Simulation summary

We ran hybrid DFT (HSE06) on TiAl3-type Pd3In in I4/mmm and found that its density of states N(E) averaged over approximately EF ± 0.2 eV is 0.279 states/eV per atom and its average Fermi velocity is 9.252 10⁵ m/s.
When Nb2TaIr in P4_2/mmc is calculated with r²SCAN-L, the density of states N(E) averaged over approximately EF ± 0.2 eV is 0.589 states/eV per atom.
We ran hybrid DFT (HSE06) on WAlO4 in Cmmm (+3.6% biaxial strain in the (010) plane) and found that its density of states N(E) averaged over approximately EF ± 0.2 eV is 0.066 states/eV per atom, its strain energy is 45.45 meV atom⁻¹ and its avg. in-plane stress (+ = tension) is 18.89 GPa.
When AuZn2Ga in P4/mmm is calculated with HISS, the density of states N(E) averaged over approximately EF ± 0.2 eV is 0.194 states/eV per atom.
When ZrW2Mo5 in I4/mmm is calculated with hybrid DFT (HSE06), the density of states N(E) averaged over approximately EF ± 0.2 eV is 0.412 states/eV per atom, the Voigt–Reuss–Hill shear modulus is 117.4 GPa, the VRH Young's modulus is 306.4 GPa, the elastic modulus C11 is 404.3 GPa, the elastic modulus C12 is 234.5 GPa and the elastic modulus C13 is 151.5 GPa.
We ran DFT (r2SCAN) on FeAlGe in P4/nmm and found that its density of states N(E) averaged over approximately EF ± 0.2 eV is 0.520 states/eV per atom.
We ran DFT-PBEsol on Mo3WN2 in Pmm2 (+2% uniaxial strain along [001], other dimensions held) and found that its density of states N(E) averaged over approximately EF ± 0.2 eV is 0.390 states/eV per atom, its strain energy is 8.583 meV atom⁻¹ and its longitudinal stress in uniaxial tension (+) or compression (−) is 11.33 GPa.
We ran PBEsol+SOC on W2GaP in P4mm (on the lattice of W2SiP) and found that its density of states N(E) averaged over approximately EF ± 0.2 eV is 0.276 states/eV per atom and its average Fermi velocity is 3.533 10⁵ m/s.
We ran WC on Zr3NiO in Cmcm and found that its density of states N(E) averaged over approximately EF ± 0.2 eV is 0.697 states/eV per atom.
We ran r²SCAN+SOC on RhCu in P4mm (on the lattice of PtCu) and found that its density of states N(E) averaged over approximately EF ± 0.2 eV is 1.234 states/eV per atom.
We ran hybrid DFT (HSE06) on Pb5C4Ge in I-4m2 (+1% biaxial strain in the (001) plane, other dimensions held) and found that its density of states N(E) averaged over approximately EF ± 0.2 eV is 0.119 states/eV per atom, its strain energy is 2.289 meV atom⁻¹ and its avg. in-plane stress (+ = tension) is 1.728 GPa.
When L10 NiFe in P4/mmm is calculated with r²SCAN+SOC, the density of states N(E) averaged over approximately EF ± 0.2 eV is 0.638 states/eV per atom, the largest atomic spin magnetic moment is 2.926 Bohr magnetons and the magnitude of the largest atomic orbital magnetic moment is 0.043 Bohr magnetons. Measurements on NiFe (alloy, Fm-3m) find an ordered moment of 2.6 μB (for Fe, neutron diffuse scattering).